First-principles data

marcasite iron ditelluride in Pnnm, #58 by DFT-LDA → cell length a 5.148 Å, b lattice parameter 6.126 Å, length of lattice vector c 3.809 Å, volumetric mass density 8.600 g/cc, average nearest-neighbor distance ⟨d_NN⟩ 2.499 Å, shortest interatomic distance d_min 2.499 Å; vs measured: a = 5.29, b = 6.27, c = 3.86 Å (on the paper's own axes), density 8.094 g/cm³ (300 K)
WMoS2Te2 in Pm, As substituting for S (site 4 of 4), 25% As by PBE+D3(BJ) → cell length a 6.274 Å, b lattice parameter 3.261 Å, length of lattice vector c 12.65 Å, average nearest-neighbor distance at the 3-coordinate dopant site 2.677 Å, change in average atomic volume -0.237 %
ilmenite-type ZnTiO3 in R-3 by r2SCAN meta-GGA → cell length a 5.071 Å, length of lattice vector c 13.87 Å, volumetric mass density 5.199 g/cc, average nearest-neighbor distance ⟨d_NN⟩ 1.900 Å, shortest interatomic distance d_min 1.871 Å; vs measured: a = 5.078, c = 13.924 Å (single crystal, single-crystal X-ray diffraction), density 5.16 g/cm³
2H-molybdenum disulfide, at a (0001) biaxial strain of +1% by PBE+D3(BJ) → cell length a 3.179 Å, length of lattice vector c 12.02 Å; vs measured: unstrained MoS2 (hexagonal MoS2 type, P63/mmc): a = 3.16, c = 12.295 Å